Calculated properties

monoclinic Sc4CuO7 in C2/m was studied in HSE06, where its cell volume per atom equals 11.0 Å3/atom.
tetragonal PtFe6Ni7 in P4/mmm was studied in BEEF-vdW, where its net spin moment equals 1.47 μB per atom.
monoclinic Ba2UP2O10 in C2/m (+2.25% (100) biaxial strain) was studied in r2SCAN+D3(BJ)-ATM, where its strain energy per atom equals 4.220 meV atom⁻¹ and its ⟨σ∥⟩ (tension positive) equals 1.868 GPa.
Within SCAN+rVV10, tetragonal Pb2TaO4 in I4/mmm is found to have a cell volume per atom of 15.1 Å3/atom.
tetragonal Na2AlH5 in P4/mmm (+2.4% (110) biaxial strain) was studied in HSE06, where its energy at which optical absorption first reaches 10 per micrometre equals 5.770 eV, its R at 589 nm equals 6.616 %, its refractive index at 589 nm equals 1.693, its 589 nm extinction coefficient equals 0.000, its refractive index at 193 nm equals 2.276 and its 193 nm extinction coefficient equals 0.598.
Within r2SCAN, tetragonal LaVS4 in I41/a (remark: doubtful) is found to have an effective mass of electrons of 1.85 mₑ.
Within OFR2, tetragonal Ti2VPtN in P4/mmm is found to have a N(E) within ~0.2 eV of EF of 0.625 states/eV per atom.
monoclinic Sn5HgSe6 in C2/m was studied in r2SCAN, where its density ρ equals 6.590 g/cm³, its average nearest-neighbor distance ⟨dNN⟩ equals 2.949 Å, its length of lattice vector a equals 7.305 Å, its unit cell dimension b equals 12.68 Å, its unit-cell edge length c equals 7.305 Å and its lattice angle β of the conventional cell equals 109.2 °.
Within rVV10, triclinic C22H25Br2NO2S2Ge in P-1 is found to have a bulk modulus B0 of 11 GPa.
Within PBEsol, monoclinic SiO2 in C2/m is found to have a calculated direct band gap of 5.732 eV. Measurements on SiO2 (P42/mnm) find an optical gap of 8.75 eV (single crystal, 290 K, optical absorption threshold).
monoclinic Ru4NiAl5 in C2/m was studied in PBEsol, where its cell volume per atom equals 12.9 Å3/atom.
Within vdW-DF-C09, Ba3CaSn2O9 in P-3m1 (-3% biaxial strain in the (10-10) plane) is found to have a N(E) within ~0.4 eV of EF of 0.798 states/eV per atom.
Within r2SCAN, D023 MnPd3 in I4/mmm (+2% (100) biaxial strain) is found to have a unit-cell edge length c of 15.91 Å, a density ρ of 10.27 g/cm³, an average nearest-neighbor distance ⟨dNN⟩ of 2.750 Å, a smallest first-neighbour distance of manganese of 2.736 Å, a longest center-to-vertex distance in the Mn coordination polyhedron of 2.848 Å and a strain perpendicular to the (100) plane of -2.845 %. Experimentally, unstrained MnPd3 (I4/mmm) has a = 3.913, c = 15.496 Å (diffraction).
Within OFR2, tetragonal Pb2RuTaO6 in P4/mmm ((110) in-plane biaxial strain of +2%, no out-of-plane cell relaxation) is found to have a net spin moment of 0.10 μB per atom.
monoclinic ordered Cd0.75Hg0.25Te in Pc was studied in PET-OMat-S (machine-learned potential), where its ΔEf equals -0.38 eV atom⁻¹.
Within PBEsol, Nb2Ru3IrCo2 in Pmm2 is found to have a N(E) within ~0.2 eV of EF of 0.972 states/eV per atom.
Within MACE-MPA-0 (machine-learned potential), tetragonal Mg2CuScS4 in I-42m is found to have a softest optical mode frequency at q = 0 (negative if unstable) of 81.16 cm-1.
Within HSEsol, triclinic C4H10Br2CuN10 in P-1 (P = 2 GPa) is found to have a net spin moment of 0.04 μB per atom.
Within r2SCAN, trigonal CaYZn2Ga2 in P-3m1 is found to have a cell volume per atom of 20.8 Å3/atom.
IrO2 in Pa-3 was studied in vdW-DF-cx, where its N(E) within ~0.4 eV of EF equals 0.620 states/eV per atom.
rhombohedral Ga2AlB2P5 in R3m (-1% [0001] uniaxial strain) was studied in PET-OMAD-S (machine-learned potential), where its strain energy per atom equals 1.074 meV atom⁻¹ and its σ_uniaxial (tensile > 0) equals -2.111 GPa.
Within PBEsol+DMFT, trigonal MgMnCl6 in P312 is found to have a largest lasting magnetic moment of any d shell in the paramagnetic regime of 3.163 μB and a max. instantaneous d moment of 3.375 μB.
Within SevenNet-l3i5 (machine-learned potential), orthorhombic ScTe2 in Immm (+1% [010] uniaxial strain) is found to have a strain energy per atom of 0.891 meV atom⁻¹ and a σ_uniaxial (tensile > 0) of 1.023 GPa.
Within PBEsol, rhombohedral Rb2KAg3Sb2 in R-3m ((10-10) in-plane biaxial strain of +2%, no out-of-plane cell relaxation) (remark: doubtful) is found to have a reciprocal of the direction-averaged inverse hole effective mass of 0.688 mₑ.
orthorhombic ordered YAs0.25P0.5Sb0.25 in Imma (ordered Imma structure with 62% unlike-atom pairs) was studied in MACE-MPA-0 (machine-learned potential), where its cell volume per atom equals 25.2 Å3/atom.
Within PBEsol, hexagonal Ni5Si in P-62m is found to have a N(E) within ~0.2 eV of EF of 1.236 states/eV per atom.
Within rVV10, tetragonal UAg2Si2 in P4/nmm (remark: doubtful: it includes the strain energy of another functional's geometry) is found to have a ΔEf of 0.12 eV atom⁻¹.
tetragonal Cd2Be3Te5 in I-4m2 was studied in MACE-MPA-0 (machine-learned potential), where its ΔEf equals -0.37 eV atom⁻¹.
Within PBEsol, tetragonal FeTi2Ga2 in P4/mbm is found to have a N(E) within ~0.2 eV of EF of 0.619 states/eV per atom, a spin polarisation in the vicinity of the Fermi level of 1.31 %, a maximum atom-resolved spin moment of 1.581 μB, a magnetocrystalline anisotropy K per atom (K > 0 for an easy axis) of 0.005 meV atom⁻¹, a magnetocrystalline anisotropy energy density (positive for an easy axis) of 0.060 MJ/m³ and a local orbital moment on the most magnetic species of 0.046 μB.
cubic ordered Zr0.75Ti0.25O2 in P-43m (-1.2% (001) biaxial strain) was studied in HSE06 (remark: doubtful), where its reciprocal of the direction-averaged inverse hole effective mass equals 2.439 mₑ.
cubic Sn4GaS8 in F-43m was studied in r2SCAN, where its cell volume per atom equals 23.7 Å3/atom.
Within PET-OMat-S (machine-learned potential), trigonal AcRuCoO6 in P-31c is found to have a transverse sound velocity vt of the polycrystalline aggregate of 2.518 km/s and a Debye temperature derived from elastic moduli of 355.1 K.